First-principles data

Q: What does r2SCAN+rVV10 give for monoclinic GaZrO4 [C2/m]?
A: The maximum local moment m_max is 0.56 μB, the spontaneous magnetization is 0.00 T and the min(E_non-FM) − EFM is -11 meV per magnetic atom.

Q: What does r²SCAN give for monoclinic Sr3V2MoGe3 [P21/m]?
A: The maximum local moment m_max is 1.29 μB, the spontaneous magnetization is 0.00 T and the absolute spin polarisation at the Fermi level is 0.00 %.

Task: estimate the r²SCAN result for rhombohedral Co2Rh4Be3Al2 [R-3m].
Answer: maximum local moment m_max 1.94 μB, spontaneous magnetization 0.00 T, absolute spin polarisation at the Fermi level 0.00 % and min(E_non-FM) − EFM -18 meV per magnetic atom

Task: estimate the r²SCAN result for monoclinic ScFe [P21/m] (remark: the magnetic order is undecided).
Answer: maximum local moment m_max 2.49 μB, spontaneous magnetization 0.49 T, absolute spin polarisation at the Fermi level 13 % and min(E_non-FM) − EFM 2 meV per magnetic atom

Q: What does HSE give for rutile molybdenum(IV) oxide?
A: The maximum local moment m_max is 0.87 μB and the spontaneous magnetization is 0.00 T.

Q: What does r2SCAN+rVV10 give for monoclinic NbCrP3 [P21/m]?
A: The maximum local moment m_max is 2.51 μB, the spontaneous magnetization is 0.01 T, the absolute spin polarisation at the Fermi level is 21 % and the min(E_non-FM) − EFM is -68 meV per magnetic atom.

Task: estimate the r2SCAN+U result for monoclinic CaCu3HfTc3O12 [P21/m].
Answer: maximum local moment m_max 1.61 μB and spontaneous magnetization 0.16 T

Task: estimate the r2SCAN+U result for trigonal Be2V(PO4)2 [P-3].
Answer: maximum local moment m_max 2.37 μB, spontaneous magnetization 0.00 T and min(E_non-FM) − EFM -2 meV per magnetic atom

Q: What does r²SCAN give for tetragonal Pb2OsO4 [P42/mbc]?
A: The maximum local moment m_max is 0.92 μB, the spontaneous magnetization is 0.00 T and the min(E_non-FM) − EFM is -65 meV per magnetic atom.

Q: What does r²SCAN give for triclinic PdRuMoO6 [P1] (remark: the magnetic order is undecided)?
A: The maximum local moment m_max is 0.91 μB and the absolute spin polarisation at the Fermi level is 8 %.

Task: estimate the r2SCAN+U result for monoclinic V3O4 [P2/c].
Answer: maximum local moment m_max 2.05 μB, spontaneous magnetization 0.00 T and min(E_non-FM) − EFM -93 meV per magnetic atom

Task: estimate the r²SCAN result for rhombohedral Er2Mn3Co4B6 [R-3m] (remark: 4f moments left out; the magnetic order is undecided).
Answer: maximum local moment m_max 3.67 μB, spontaneous magnetization 1.11 T, absolute spin polarisation at the Fermi level 24 % and min(E_non-FM) − EFM 0.0 meV per magnetic atom

Task: estimate the r²SCAN result for MnFe8 [I4/mmm].
Answer: maximum local moment m_max 3.56 μB, spontaneous magnetization 1.84 T, absolute spin polarisation at the Fermi level 54 % and min(E_non-FM) − EFM -14 meV per magnetic atom

Experiment gives CaCu2O3 (Pmmn) an ordered moment of 0.2 μB (for Cu).
Q: What does r2SCANh give for monoclinic CaCu2O3 [C2/c]?
A: The maximum local moment m_max is 0.65 μB, the spontaneous magnetization is 0.00 T and the min(E_non-FM) − EFM is -42 meV per magnetic atom.

Q: What does GGA-PBEsol give for orthorhombic VCrPt4 [Pmmn]?
A: The maximum local moment m_max is 1.87 μB, the spontaneous magnetization is 0.00 T, the absolute spin polarisation at the Fermi level is 0.00 % and the min(E_non-FM) − EFM is -28 meV per magnetic atom.

Q: What does r²SCAN give for monoclinic CaMn2GeN4 [Pm]?
A: The maximum local moment m_max is 3.59 μB, the spontaneous magnetization is 0.00 T and the min(E_non-FM) − EFM is -174 meV per magnetic atom.

Q: What does r²SCAN give for TiIn2Sn [P2/m]?
A: The maximum local moment m_max is 0.69 μB, the spontaneous magnetization is 0.00 T, the absolute spin polarisation at the Fermi level is 0.00 % and the min(E_non-FM) − EFM is -10 meV per magnetic atom.

Q: What does r2SCAN+U+rVV10 give for trigonal Mn2FeO6 [P-31m]?
A: The maximum local moment m_max is 2.68 μB, the spontaneous magnetization is 1.00 T and the min(E_non-FM) − EFM is 1 meV per magnetic atom.

Task: estimate the r²SCAN result for monoclinic VCuSi2 [C2] (remark: the magnetic order is undecided).
Answer: maximum local moment m_max 0.72 μB, spontaneous magnetization 0.06 T and absolute spin polarisation at the Fermi level 12 %

Task: estimate the r²SCAN result for monoclinic La2Fe3Sn5 [P2] (remark: the magnetic order is undecided).
Answer: maximum local moment m_max 2.87 μB, spontaneous magnetization 0.39 T, absolute spin polarisation at the Fermi level 17 % and min(E_non-FM) − EFM 0.0 meV per magnetic atom

Task: estimate the r²SCAN result for tetragonal LiMn2Pd3 [P4/mmm].
Answer: maximum local moment m_max 4.13 μB, spontaneous magnetization 0.00 T, absolute spin polarisation at the Fermi level 0.00 % and min(E_non-FM) − EFM -73 meV per magnetic atom

Q: What does r²SCAN give for tetragonal Sr8Fe3Ga4CrP4O12 [P-42m] (remark: the magnetic order is undecided)?
A: The maximum local moment m_max is 2.73 μB, the spontaneous magnetization is 0.00 T and the absolute spin polarisation at the Fermi level is 80 %.

Task: estimate the r²SCAN result for tetragonal ScMn4C3 [P4/mmm].
Answer: maximum local moment m_max 1.86 μB, spontaneous magnetization 1.08 T, absolute spin polarisation at the Fermi level 21 % and min(E_non-FM) − EFM 10 meV per magnetic atom

Task: estimate the r²SCAN result for Rh2MnAl [Fm-3m].
Answer: maximum local moment m_max 3.88 μB, spontaneous magnetization 0.00 T, absolute spin polarisation at the Fermi level 0.00 % and min(E_non-FM) − EFM -20.2 meV per magnetic atom

Task: estimate the r²SCAN result for tetragonal Ca3Sb [I-4].
Answer: maximum local moment m_max 0.12 μB, spontaneous magnetization 0.00 T and absolute spin polarisation at the Fermi level 0.00 %

Task: estimate the GGA-PBEsol result for tetragonal BaFe4As4 [P4/mmm].
Answer: maximum local moment m_max 0.86 μB, spontaneous magnetization 0.00 T, absolute spin polarisation at the Fermi level 0.00 % and min(E_non-FM) − EFM -7 meV per magnetic atom

Task: estimate the r2SCAN+U result for orthorhombic Fe2O(O2)2 [Imm2].
Answer: maximum local moment m_max 3.56 μB, spontaneous magnetization 0.00 T and min(E_non-FM) − EFM -249 meV per magnetic atom

Task: estimate the r2SCAN+rVV10 result for monoclinic NbVS6 [Pm].
Answer: maximum local moment m_max 1.14 μB, spontaneous magnetization 0.00 T and min(E_non-FM) − EFM -25 meV per magnetic atom

Q: What does r2SCAN+rVV10 give for Cr2SnTe5 [P3] (remark: the magnetic order is undecided)?
A: The maximum local moment m_max is 3.27 μB, the spontaneous magnetization is 0.30 T, the absolute spin polarisation at the Fermi level is 18 % and the min(E_non-FM) − EFM is 0.0 meV per magnetic atom.

Task: estimate the r2SCAN+rVV10 result for Mo3PN4 [R3m].
Answer: maximum local moment m_max 0.09 μB, spontaneous magnetization 0.01 T, absolute spin polarisation at the Fermi level 24 % and min(E_non-FM) − EFM 6 meV per magnetic atom

Task: estimate the r2SCAN+U result for triclinic MnAlO3 [P-1].
Answer: maximum local moment m_max 3.28 μB, spontaneous magnetization 0.00 T and min(E_non-FM) − EFM -40 meV per magnetic atom

Task: estimate the r2SCAN+rVV10 result for tetragonal Mn2(CN2)N [P-4m2].
Answer: maximum local moment m_max 3.39 μB, spontaneous magnetization 0.00 T, absolute spin polarisation at the Fermi level 0.00 % and min(E_non-FM) − EFM -216 meV per magnetic atom